Compound & Space group & System & Method & Average volume per atom [Å^3/atom] & expt. \\
\hline
cubic boron arsenide & F$\bar{4}$3m, #216 & - & DFT (PBEsol) & 13.7 & volume 13.63 Å³/atom (diffraction) \\
wurtzite boron phosphide & - & - & PET-OMAD-S (machine-learned potential) & 11.6 & BP (F-43m): volume 11.77 Å³/atom (diffraction) \\
HfZn3 & Fm-3m & - & DFT (PBEsol) & 15.5 & - \\
hexagonal HfMoN$_{2}$ & P$\bar{6}$m2, #187 & - & DFT (PBEsol) & 10.6 & - \\
zinc-blende indium phosphide & - & +1% uniaxial strain along [111] & GFN1-xTB (tight binding) & 26.8 & unstrained InP (F-43m): volume 25.41 Å³/atom (diffraction) \\
tetragonal potassium tetrabromopalladate(II) & P4/mmm, #123 & +2% uniaxial strain along [001] & WC & 33.9 & unstrained K2PdBr4 (P4/mmm): volume 33.79 Å³/atom (diffraction) \\
griceite (lithium fluoride) & - & at 6 GPa & PBE+D3(BJ) & 7.4 & LiF (Fm-3m) at ambient pressure: volume 8.17 Å³/atom (diffraction) \\
rock-salt niobium monocarbide & Fm$\bar{3}$m, #225 & +1% biaxial strain in the (001) plane & DFT (PBEsol) & 11.2 & unstrained NbC (Fm-3m): volume 11.16 Å³/atom (diffraction) \\
hexagonal lanthana & - & at 5 GPa & DFT (PBEsol) & 15.3 & La2O3 (Ia-3) at ambient pressure: volume 18.62 Å³/atom (diffraction) \\
gamma-VH2 & Fm-3m & -0.5% biaxial strain in the (001) plane & DFT (PBEsol) & 6.0 & unstrained VH2 (Fm-3m): volume 6.49 Å³/atom (diffraction) \\
tetragonal TaTiC$_{2}$ & P4/mmm, #123 & - & DFT (PBEsol) & 10.5 & - \\
Na4ClF3 & Pm-3m & - & DFT (PBE) & 16.1 & - \\
sphalerite-type cadmium telluride & - & - & SevenNet-0 (machine-learned potential) & 36.4 & volume 34.01 Å³/atom (diffraction) \\
normal spinel magnesium aluminate & - & -4.5% biaxial strain in the (001) plane & PET-OMAD-S+D3(BJ) (machine-learned potential) & 9.0 & unstrained MgAl2O4 (Fd-3m): volume 9.42 Å³/atom (diffraction) \\
hexagonal YGa$_{2}$ & P6/mmm, #191 & - & DFT (LDA) & 19.5 & volume 21.05 Å³/atom (diffraction) \\
bcc vanadium & - & - & DFT (LDA) & 12.5 & volume 13.78 Å³/atom (diffraction) \\